Computed values

Al2Cu5Ni [#166], -2% biaxial strain in the (11-20) plane; WC; density of states within about 0.2 eV of the Fermi level: 0.305 states/eV per atom; energy relative to the unstrained cell: 10.46 meV/atom; mean in-plane stress, positive in tension: -7.275 GPa
MoW [#65], +0.5% uniaxial strain along [001]; DFT-PBE; lowest optical phonon at the zone centre (negative if imaginary): 135.4 cm⁻¹
O9Pb3Ru2Sn [#123], +1.5% biaxial strain in the (110) plane, other dimensions held; DFT-PBEsol (remark: doubtful); energy relative to the unstrained cell: 6.264 meV/atom
AuInO [#123]; MACE-MPA-0 (machine-learned potential) (remark: without LO-TO splitting); highest zone-center phonon frequency: 277 cm⁻¹
inverse perovskite Ba3PbO [Pm-3m]; CHGNet 0.3.0 (machine-learned potential); bulk modulus: 33 GPa
CGe2O6 [#21]; MACE-MPA-0+D3(BJ) (machine-learned potential) (remark: without LO-TO splitting); highest zone-center phonon frequency: 1081 cm⁻¹
AlInN2 [#156], +1.6% biaxial strain in the (0001) plane; CHGNet 0.3.0+D3(BJ) (machine-learned potential); lowest optical phonon at the zone centre (negative if imaginary): 125.0 cm⁻¹
Sr2Zr2Sb3Cl3 [Amm2]; DFT-PBE; volume: 31.6 Å³ per atom
Ge11C [Cm]; MS2 (remark: doubtful: it includes the strain energy of another functional's geometry); formation energy: 0.23 eV per atom
Mo3Se8W [#25], +1.5% biaxial strain in the (010) plane; optB88-vdW; hole mass (harmonic mean over directions): 0.887 m_e; energy relative to the unstrained cell: 6.013 meV/atom; mean in-plane stress, positive in tension: 2.931 GPa
L10 AgAu, +2% uniaxial strain along [100]; DFT-r2SCAN; volume: 17.5 Å³ per atom
IN2ScV2 [#187]; DFT (LDA); density of states within about 0.2 eV of the Fermi level: 0.713 states/eV per atom
2H-CSi; DFT (LDA); volume: 10.2 Å³ per atom [experimental value: volume = 10.34 Å³/atom (diffraction)]
GeO4Si [#3], -1% uniaxial strain along [001]; DFT-PBEsol; volume: 13.1 Å³ per atom
Al3B3N5P [#38]; rev-vdW-DF2; volume: 12.4 Å³ per atom
ZrTa [R-3m]; DFT (LDA); calculated band gap: 0.00 eV
Co2InSn [#4], at 4 GPa; PW91; net magnetic moment: 0.28 μB per atom
MnPbS2 [C2/m]; PET-OMat-S (machine-learned potential); bulk modulus: 61 GPa
ScInN2 [C2/m]; DFT-PBE; lattice constant a: 10.82 Å; lattice constant b: 3.270 Å; lattice constant c: 5.639 Å; density: 6.332 g/cm³; mean distance to the nearest neighbour: 2.280 Å; β of the conventional cell: 99.25 °
N2NbTi [#187]; PET-OMAD-S (machine-learned potential); elastic constant C44: 120.3 GPa
MoNSiW [#25], +2% uniaxial strain along [010]; DFT-PBE; lattice constant a: 2.799 Å; lattice constant b: 3.049 Å; lattice constant c: 6.129 Å; density: 10.22 g/cm³; mean distance to the nearest neighbour: 2.282 Å; shortest distance from Mo to its first shell of neighbours: 2.191 Å
Ta2As3 [C2/m]; SevenNet-l3i5 (machine-learned potential); formation energy: -0.45 eV per atom
GePt2Si [#26]; MACE-MPA-0 (machine-learned potential) (remark: without LO-TO splitting); highest zone-center phonon frequency: 358 cm⁻¹
CrN [P63/mmc]; DFT-PBEsol; lowest optical phonon at the zone centre (negative if imaginary): 200.1 cm⁻¹